Calculated properties

Task: estimate the DFT-HSE06 result for the (11-20) surface of SrSnS3 in R-3 (10.2 Å film).
Answer: theoretical Eg (direct) 2.058 eV

Task: estimate the DFT-HSE06 result for SrGeV2O8(100) surface in #12 (8.4 Å film).
Answer: theoretical Eg (direct) 2.571 eV

Q: What does DFT-r2SCAN give for ordered Cd0.5Zn0.5S(010) surface in #26 (6.9 Å film)?
A: The theoretical Eg (direct) is 2.432 eV.

Task: estimate the DFT-HSE06 result for germanium oxide (GeO2) in #33.
Answer: theoretical Eg (direct) 5.778 eV
In the lab, GeO2 (rutile, P42/mnm) shows a band gap of 4.68 eV (10 K, optical absorption).

Task: estimate the DFT-PBEsol result for La2TaN3O(100) surface in #71 (4.0 Å film).
Answer: theoretical Eg (direct) 1.219 eV

Q: What does DFT-PBEsol give for HgPbO3(11-20) surface in #148 (11.6 Å film)?
A: The theoretical Eg (direct) is 0.210 eV.

Q: What does DFT-HSE06 give for rutile stannic oxide in #136?
A: The theoretical Eg (direct) is 2.927 eV.
When SnO2 (P42/mnm) is measured, the band gap is 3.54 eV.

Task: estimate the TASK result for a (11-20) film of ZnAlPS (about 13 Å thick (on the ordered crystal's own axes), with N for the outermost P).
Answer: theoretical Eg (direct) 2.998 eV

Task: estimate the HISS result for TlNbOF4(100) surface in #5 (9.3 Å film).
Answer: theoretical Eg (direct) 6.192 eV

Q: What does mBEEF give for InB3N4 in #156?
A: The theoretical Eg (direct) is 0.264 eV.

Q: What does DFT-HSE06 give for MgTiIrGa in #216?
A: The theoretical Eg (direct) is 1.730 eV.

Q: What does HISS give for Pb4GeTe5 in #79?
A: The theoretical Eg (direct) is 1.379 eV and the harmonic average of the effective mass of holes over crystal directions is 0.165 m0.

Q: What does DFT-HSE06 give for a (10-11)-oriented surface of yttrium scandate (YScO3) in #148 (4.5 Å film)?
A: The theoretical Eg (direct) is 4.026 eV.

Q: What does DFT-PBEsol give for LiSn3BiTe5 in #160?
A: The theoretical Eg (direct) is 0.178 eV.

Q: What does HISS give for the (100) surface of Ba2HfSe4 in I4/mmm (10.2 Å film)?
A: The theoretical Eg (direct) is 2.540 eV.

Task: estimate the HSE12 result for CsBeCl3 in C2/m.
Answer: theoretical Eg (direct) 7.583 eV and harmonic average of the effective mass of holes over crystal directions 4.403 m0

Q: What does DFT-HSE06 give for the (100) surface of CaAlSiN3 in P21 (4.9 Å film)?
A: The theoretical Eg (direct) is 2.870 eV.
Experimentally, bulk CaAlSiN3 (alloy, Cmc21) has a band gap of 5.0 eV.

Task: estimate the DFT-HSE06 result for Al2TeSe4 in #87.
Answer: theoretical Eg (direct) 2.716 eV

Task: estimate the DFT-PBEsol result for the (100) surface of GaAl2P2Sb in I-4m2 (8.0 Å film).
Answer: theoretical Eg (direct) 0.809 eV

Q: What does HISS+SOC give for InSbSnS(11-20) surface in #160 (7.1 Å film)?
A: The theoretical Eg (direct) is 1.168 eV.

Q: What does BEEF-vdW give for AlBNP in #156?
A: The theoretical Eg (direct) is 1.520 eV.

Q: What does DFT-HSE06 give for the (100) surface of BaCaTe4 in P4/nbm (3.4 Å film)?
A: The theoretical Eg (direct) is 1.589 eV.

Q: What does HISS give for Hf2NiSi2(100) surface in #127 (6.1 Å film) (remark: doubtful: the gap is so narrow that the bands may be crossed or inverted)?
A: The theoretical Eg (direct) is 0.309 eV.

Task: estimate the r2SCAN+rVV10 result for Ca4ZnO5(100) surface in #79 (11.0 Å film).
Answer: theoretical Eg (direct) 2.953 eV